trigonal S1 Se1 Sn2 Te2 (space group P3m1, #156), -2% biaxial strain in the (0001) plane | r2SCAN+D3(BJ) | atomic volume 27.5 Å3/atom
tetragonal Cu2 La1 Mg2 (space group I4/mmm, #139) | r²SCAN | volumetric mass density 4.961 g/cm3 | mean distance to the closest neighbouring atom 2.737 angstrom | unit cell dimension a 4.136 angstrom | c-axis length 12.31 angstrom | average La-site bond length (16 nearest neighbors) 3.443 angstrom
tetragonal Bi2 Br1 O4 Y1 (space group P4/mmm, #123) | LAK (remark: doubtful: it includes the strain energy of another functional's geometry) | ΔH$_{f}$ -2.25 eV atom⁻¹
tetragonal Ba1 Sr1 Zn2 (space group P4/mmm, #123) | rMS-RPBEl | atomic volume 33.3 Å3/atom
Cu2Hg2Sc2TeS5 (space group P1) | r2SCAN+SOC | ΔH$_{f}$ -0.91 eV atom⁻¹
monoclinic As1 N6 P1 Zn4 (space group Cm, #8), -1% biaxial strain in the (010) plane | r²SCAN | lowest zone-centre optic mode frequency (negative when imaginary) 128.1 cm-1 | ⟨ε$_{∞}$⟩ 5.311 | direction-averaged n(0) 2.305
hexagonal Ag2 Ba1 (space group P6/mmm, #191) | mBEEF | electronic DOS in a window of about ±0.2 eV centered on the Fermi energy 0.379 states/eV per atom | avg. Fermi velocity v$_{F}$ 6.336 10⁵ m/s
monoclinic Br3 I1 K2 (space group C2/m, #12) | PBEsol | ε$_{s}$ 5.9
monoclinic Ga1 In1 Se2 (space group C2/c, #15) | r2SCAN+rVV10 | ΔH$_{f}$ -0.58 eV atom⁻¹
monoclinic S1 Se3 Si2 (space group Cm, #8) | r2SCAN+D3(BJ) | reciprocal of the direction-averaged inverse hole effective mass 1.453 m_0
cubic Hf1 Si1 (space group Fm$\bar{3}$m, #225) | r2SCAN+SOC | atomic volume 19.0 Å3/atom; vs experiment: Hf1 Si1 (Pnma): volume 16.97 Å³/atom (diffraction)
trigonal Cd2 Pb2 S1 Se3 (space group P3m1, #156) | rMS-RPBEl | CBM effective mass 0.29 m_0
triclinic Cd2 Mg3 O6 Zn1 (space group P1, #1) | PBEsol | Hill shear modulus 33.70 GPa | VRH-averaged elastic modulus E 92.26 GPa | Poisson's ratio from the Hill-averaged bulk and shear moduli 0.369 | speed of sound (longitudinal, polycrystalline) 5.784 km/s | transverse wave speed c$_{T}$ in a polycrystalline solid 2.637 km/s
orthorhombic Cd3 Hg1 O4 (space group Pmmm, #47) | PBEsol | atomic volume 13.2 Å3/atom
rhombohedral Cd4 Mg2 Te7 Zn1 (space group R3m, #160) | PET-MAD-S 1.6+D3(BJ) (machine-learned potential) | C44 11.43 GPa | Poisson's ratio from the Hill-averaged bulk and shear moduli 0.350 | speed of sound (longitudinal, polycrystalline) 3.336 km/s | transverse wave speed c$_{T}$ in a polycrystalline solid 1.604 km/s | elastic-constant Debye temperature T$_{D}$ 167.2 K
monoclinic Lu4 S1 Se5 (space group Pm, #6) | PBEsol | reciprocal of the direction-averaged inverse hole effective mass 0.573 m_0 | Hill shear modulus 21.55 GPa | VRH-averaged elastic modulus E 54.74 GPa | Poisson's ratio from the Hill-averaged bulk and shear moduli 0.270 | speed of sound (longitudinal, polycrystalline) 3.086 km/s
cubic Li1 Ni4 Sb1 (space group F$\bar{4}$3m, #216) | PET-OMat-S (machine-learned potential) | ΔH$_{f}$ -0.11 eV atom⁻¹
orthorhombic Ga2 N1 Sb1 (space group Pmc2$_{1}$, #26), +1.2% uniaxial strain along [100] | r²SCAN | atomic volume 18.8 Å3/atom
cubic Ir1 Rh3 Sb4 Ti4 (space group P$\bar{4}$3m, #215) | r²SCAN | bulk modulus K 159 GPa
rhombohedral F6 Hg1 Mg1 Na2 (space group R3, #146), +0.5% uniaxial strain along [1-100] | AK13 | calculated energy band gap 4.36 eV
tetragonal B5 C1 Zr6 (space group P4/mmm, #123) | HSE06 | calculated energy band gap 0.00 eV
SnGe4C7 (space group P3m1) | GFN1-xTB (tight binding) | electronic DOS in a window of about ±0.4 eV centered on the Fermi energy 0.161 states/eV per atom
trigonal Be1 H1 Mg1 P1 (space group P3m1, #156) | PBEsol | Hill shear modulus 47.23 GPa | VRH-averaged elastic modulus E 116.5 GPa | C11 178.4 GPa | C12 70.51 GPa | C13 28.45 GPa | C33 94.52 GPa
orthorhombic F5 In1 Sn1 (space group Immm, #71), +1.5% biaxial strain in the (001) plane | WC | calculated energy band gap 2.29 eV
triclinic As1 F4 O4 Sb3 (space group P1, #1) | r2SCAN+D3(BJ) (remark: without LO-TO splitting) | highest-frequency Γ mode without LO–TO splitting 754 cm-1
orthorhombic Ag2 Pb1 Te3 (space group Imm2, #44) | HSE06 | ΔH$_{f}$ -0.14 eV atom⁻¹
tetragonal Au1 Hf2 W1 (space group P4/mmm, #123) | PET-OMat-S (machine-learned potential) | bulk modulus K 152 GPa
MgAg2Al2 (space group C2/m), at 3 GPa | HSE06 (remark: without LO-TO splitting) | highest-frequency Γ mode without LO–TO splitting 342 cm-1
orthorhombic Cs2 Pd1 Pt2 Se4 (space group Fmmm, #69) | r²SCAN | reciprocal of the direction-averaged inverse hole effective mass 1.009 m_0 | largest normal-mode wavenumber at the simulation cell's Brillouin-zone center 236.4 cm-1 | mixing energy relative to Cs$_{2}$Pt$_{3}$Se$_{4}$ and Cs$_{2}$Pd$_{3}$Se$_{4}$ in the Fmmm structure -4.3 meV atom⁻¹
orthorhombic Ir1 Ni1 Ta1 (space group Imm2, #44) | HSE06 | electronic DOS in a window of about ±0.2 eV centered on the Fermi energy 0.240 states/eV per atom | avg. Fermi velocity v$_{F}$ 5.335 10⁵ m/s
brookite TiO2 (space group Pbca) | PBEsol | ε$_{s}$ 64.4; vs experiment: static permittivity 78 (brookite, 298 K, at 1 MHz)
orthorhombic Al1 La3 Sn2 Y3 Zn3 (space group Imm2, #44) | PBEsol | atomic volume 25.2 Å3/atom